Calculated properties

Calculations on a selenium-on-thallium antisite defect in Tl2GeSe3 in P-1 (site multiplicity 2, Wyckoff letter i, coordinates 0.11, 0.44, 0.33) with r²SCAN+rVV10 with HSE06 band edges yield a charge-state transition level (1+/1−) referenced to the VBM of 0.65 eV and a charge-state transition level (1+/1−) under the CBM of 0.94 eV.
Calculations on the (101) facet of C3H8Cl5N2NaO2Os in P-1 (H-terminated, with O beneath) with r²SCAN+rVV10 yield a shift of the outer H atoms toward the vacuum, relative to the slab midplane of -0.67 angstrom.
Calculations on the (211) facet of Sn2Ag3Ge3P6 in I-43m (Ag-terminated, with 2 Sn, P, 2 P and Ge2P4 beneath, from the bulk band edges) with hybrid DFT (HSE06) yield an ionization potential (IP) of 5.31 eV.
Calculations on Cl on O's site in HfSnO4 in Cmmm (site 4i at 0 0.31 0) with hybrid DFT (HSE06) (remark: further charges may be stable) yield a charge-state transition level (1+/0) referenced to the VBM of 4.10 eV and a charge-state transition level (1+/0) under the CBM of 0.02 eV.
Calculations on a substitutional phosphorus impurity at the silicon site in sinoite (disilicon dinitride oxide) with PBE0 (remark: some electrons of P_Si(-3) may be the host's own) yield a metastable charge-state transition level (2−/3−) referenced to the VBM of 6.05 eV.
Calculations on the (201) facet of stibnite antimony sulfide (S-terminated, with 2 Sb beneath, from the bulk band edges) with hybrid DFT (HSE06) yield an E_vac − E_CBM of 3.94 eV.
Calculations on a neutral vacancy on the tungsten sublattice in WTi3N4 in Pm-3m (W-rich chemical potentials) with DFT (r2SCAN) (remark: Another defect let the crystal relax to a form that is 10 meV per atom lower, so the crystal may be unstable, though in a metal so small a gain may come from the sampling of k-points) yield a formation energy E_f of -2.24 eV.
Calculations on a lithium self-interstitial in Li4SeO5 in C2/c (under the most favorable growth conditions for the defect) with r²SCAN with HSE06 band edges (remark: further charges may be stable) yield a formation energy ΔE_f with the Fermi level at the center of the bandgap of 1.04 eV.
Calculations on a substitutional boron impurity at the tin site in SnGaBaH in P3m1 (chemical potentials set by the host's decomposition products) with r²SCAN with HSE06 band edges yield a formation energy ΔE_f with the Fermi level at the center of the bandgap of 2.42 eV.
Calculations on the (010) surface of Ge5Si11 in P1 (ending in Si over Ge, Si, Si and Ge, from the bulk band edges) with hybrid DFT (HSE06) yield an E_vac − E_CBM of 3.64 eV.
With DFT (r2SCAN), we obtain for iridarsenite (iridium diarsenide) a V/N of 17.6 Å³ per atom. In experiments on IrAs2 (P21/c), the volume is 17.34 Å³/atom (diffraction).
Calculations on the (010) surface of Sr5Al2As6 in Pbam (ending in half a plane of Sr over Sr and As, from the bulk band edges) with hybrid DFT (HSE06) yield an E_vac − E_CBM of 1.84 eV.
Calculations on B2TeO5 in C2/c with r²SCAN+rVV10 yield an energy of exfoliation of 16.2 meV/Å^2, an energy of exfoliation of 46 meV atom⁻¹ and a monolayer E_vac − E_VBM of 7.73 eV.
Calculations on the (114) facet of ordered BeTe0.75Se0.25 in P-4m2 (Be4Te3Se-terminated, with Be4Te3Se beneath) with DFT (r2SCAN) yield a γ_surf of 0.43 J/m^2.
Calculations on a gallium-on-arsenic antisite defect next to a substitutional copper impurity at the gallium site in GaAs (gallium arsenide) with hybrid DFT (HSE06) (remark: Cu_Ga–Ga_As(+2) can rearrange into a lower defect; Cu_Ga–Ga_As can rearrange into a lower defect) yield a charge-state transition level (2+/0) referenced to the VBM of 0.45 eV and a charge-state transition level (2+/0) under the CBM of 0.90 eV.
Calculations on interstitial hydrogen in β-lithium orthotantalate (under the most favorable growth conditions for the defect) with r²SCAN with HSE06 band edges yield a defect formation energy at the valence band maximum (q = +1) of -2.11 eV, a defect formation energy at the valence band maximum (q = 0) of 3.27 eV and a defect formation energy at the valence band maximum (q = -1) of 7.19 eV.